Computed values

Task: estimate the BLYP result for tetragonal ordered NiPdSb0.5As0.5 (P4mm).
Answer: DOS within ~0.2 eV of EF 0.754 states/eV per atom

Task: estimate the LDA result for trigonal CoNi3SiGe (P3m1).
Answer: DOS within ~0.2 eV of EF 0.553 states/eV per atom

Q: What does PBEsol give for tetragonal EuCu2Si2 (I4/mmm)?
A: The DOS within ~0.2 eV of EF is 1.336 states/eV per atom, the near-EF spin polarization is 76.27 % and the maximum atom-resolved spin moment is 6.393 Bohr magnetons.

Q: What does PBEsol give for post-perovskite Mn2O3?
A: The DOS within ~0.2 eV of EF is 0.465 states/eV per atom, the near-EF spin polarization is 34.43 % and the maximum atom-resolved spin moment is 4.058 Bohr magnetons.
Measurements on Mn2O3 (Pbca) find an ordered moment of 3.1 μB (for Mn, 2 K, neutron powder diffraction).

Task: estimate the optB88-vdW result for trigonal InGaNSb (P3m1) (at 3 GPa).
Answer: DOS within ~0.2 eV of EF 0.262 states/eV per atom

Q: What does v2-sregTM give for tetragonal Rb2AgF5 (P4/mmm) (-1.5% uniaxial strain along [100], other dimensions held)?
A: The DOS within ~0.2 eV of EF is 0.627 states/eV per atom.

Task: estimate the v2-sregTM result for tetragonal LiTiHf2O6 (I4/m).
Answer: DOS within ~0.2 eV of EF 0.370 states/eV per atom

Q: What does PBEsol give for orthorhombic IrCo5Ag2 (Amm2) (+0.5% uniaxial strain along [001])?
A: The DOS within ~0.2 eV of EF is 1.180 states/eV per atom, the near-EF spin polarization is -65.77 %, the maximum atom-resolved spin moment is 1.856 Bohr magnetons, the strain energy is 0.168 meV/atom and the stress along the uniaxial loading direction (positive for tension) is 0.679 GPa.

Task: estimate the PBEsol+SOC result for tetragonal MnPd2Ni (P4/mmm) (remark: not the ground state).
Answer: DOS within ~0.2 eV of EF 1.226 states/eV per atom, maximum atom-resolved spin moment 3.731 Bohr magnetons and largest magnitude of the atomic orbital moment μL 0.058 Bohr magnetons

Q: What does WC give for LaPtAl2 (Cmcm)?
A: The DOS within ~0.2 eV of EF is 0.838 states/eV per atom.

Task: estimate the PBEsol result for rhombohedral MnFeCoNi (R3m) (+4.5% biaxial strain in the (0001) plane).
Answer: DOS within ~0.2 eV of EF 1.429 states/eV per atom, Fermi velocity averaged over the Fermi surface 2.382 10⁵ m/s, near-EF spin polarization -15.12 %, maximum atom-resolved spin moment 2.409 Bohr magnetons, strain energy 57.84 meV/atom and average in-plane stress (tensile positive) 17.93 GPa

Q: What does r2SCAN give for Y5P4Sb (R-3m) (-4.5% biaxial strain in the (10-10) plane, other dimensions held)?
A: The DOS within ~0.2 eV of EF is 0.144 states/eV per atom, the strain energy is 70.85 meV/atom and the average in-plane stress (tensile positive) is -11.39 GPa.

Q: What does optPBE-vdW give for Ba2WInO6 (Fm-3m) (on the lattice of Ba2WAlO6)?
A: The DOS within ~0.2 eV of EF is 0.741 states/eV per atom, the Hill-averaged shear modulus GH is 102.6 GPa, the polycrystalline Young's modulus (Hill) is 271.6 GPa, the elastic constant C11 is 440.2 GPa, the elastic constant C12 is 166.0 GPa and the elastic constant C44 is 84.36 GPa.

Task: estimate the HSE06 result for rhombohedral InCoS2 (R-3m) (on the lattice of AuCoS2).
Answer: DOS within ~0.2 eV of EF 0.123 states/eV per atom

Task: estimate the LAK result for V2TeSe6 (P-31m) (on the lattice of Sn2TeSe6).
Answer: DOS within ~0.2 eV of EF 0.783 states/eV per atom, near-EF spin polarization 62.09 % and maximum atom-resolved spin moment 1.655 Bohr magnetons

Task: estimate the LDA result for hexagonal MnGa2Al6 (P-62m) (+1% uniaxial strain along [0001]).
Answer: DOS within ~0.2 eV of EF 0.330 states/eV per atom

Task: estimate the LDA result for hexagonal NiRu7 (P-6m2).
Answer: DOS within ~0.2 eV of EF 1.121 states/eV per atom

Task: estimate the TPSS result for tetragonal Nb2RuPd3Si4 (P-4m2) (at 15 GPa).
Answer: DOS within ~0.2 eV of EF 0.520 states/eV per atom

Task: estimate the r2SCAN result for tetragonal SrPd2Pb2 (P4/nmm) (on the lattice of SrPd2Sn2).
Answer: DOS within ~0.2 eV of EF 0.493 states/eV per atom

Task: estimate the OFR2 result for orthorhombic Ni3Au2AgBi2 (Amm2).
Answer: DOS within ~0.2 eV of EF 0.573 states/eV per atom

Task: estimate the mBEEF result for orthorhombic CoPtGeSi (Pmc21) (+3.6% shear strain between [001] and [100]).
Answer: DOS within ~0.2 eV of EF 0.196 states/eV per atom

Q: What does HSE06 give for tetragonal Sc2Ti2CrAl3 (I-4m2)?
A: The DOS within ~0.2 eV of EF is 0.366 states/eV per atom.

Task: estimate the r²SCAN-L result for orthorhombic La2Pd2Ag (Cmmm) (-3% biaxial strain in the (001) plane).
Answer: DOS within ~0.2 eV of EF 0.719 states/eV per atom

Task: estimate the rev-vdW-DF2 result for VSn2SSe5 (P3m1) (on the lattice of TaSn2SSe5).
Answer: DOS within ~0.2 eV of EF 0.354 states/eV per atom, near-EF spin polarization 69.64 % and maximum atom-resolved spin moment 1.304 Bohr magnetons

Task: estimate the PBEsol result for orthorhombic TiSi (Cmmm) (+0.5% uniaxial strain along [001]).
Answer: DOS within ~0.2 eV of EF 0.536 states/eV per atom, Fermi velocity averaged over the Fermi surface 4.365 10⁵ m/s, strain energy 0.197 meV/atom and stress along the uniaxial loading direction (positive for tension) 0.908 GPa

Task: estimate the HSE06 result for SrCa4Ag5 (P4/mmm).
Answer: DOS within ~0.2 eV of EF 0.622 states/eV per atom

Q: What does AM05 give for tetragonal VAu (P4/mmm) (-1.5% uniaxial strain along [001])?
A: The DOS within ~0.2 eV of EF is 1.366 states/eV per atom and the Fermi velocity averaged over the Fermi surface is 3.269 10⁵ m/s.

Q: What does HSE06 give for rhombohedral Rh2CoPtAl4 (R-3m)?
A: The DOS within ~0.2 eV of EF is 0.144 states/eV per atom, the near-EF spin polarization is 25.49 % and the maximum atom-resolved spin moment is 1.670 Bohr magnetons.

Q: What does r2SCAN give for rhombohedral Fe6IrSi (R-3m) (on the lattice of Fe6IrGa)?
A: The DOS within ~0.2 eV of EF is 0.611 states/eV per atom, the near-EF spin polarization is -37.17 %, the Hill-averaged shear modulus GH is 56.73 GPa, the polycrystalline Young's modulus (Hill) is 151.8 GPa, the elastic constant C11 is 278.0 GPa and the elastic constant C12 is 118.1 GPa.

Q: What does HSE06 give for cubic SiSe (F-43m)?
A: The DOS within ~0.2 eV of EF is 0.287 states/eV per atom and the Fermi velocity averaged over the Fermi surface is 5.840 10⁵ m/s.

Task: estimate the HISS result for HfN (P63/mmc) (-2.25% uniaxial strain along [0001], other dimensions held).
Answer: DOS within ~0.2 eV of EF 0.176 states/eV per atom, strain energy 12.02 meV/atom and stress along the uniaxial loading direction (positive for tension) -15.33 GPa

Task: estimate the BEEF-vdW result for Zr4C2PSe (P-6m2).
Answer: DOS within ~0.2 eV of EF 0.384 states/eV per atom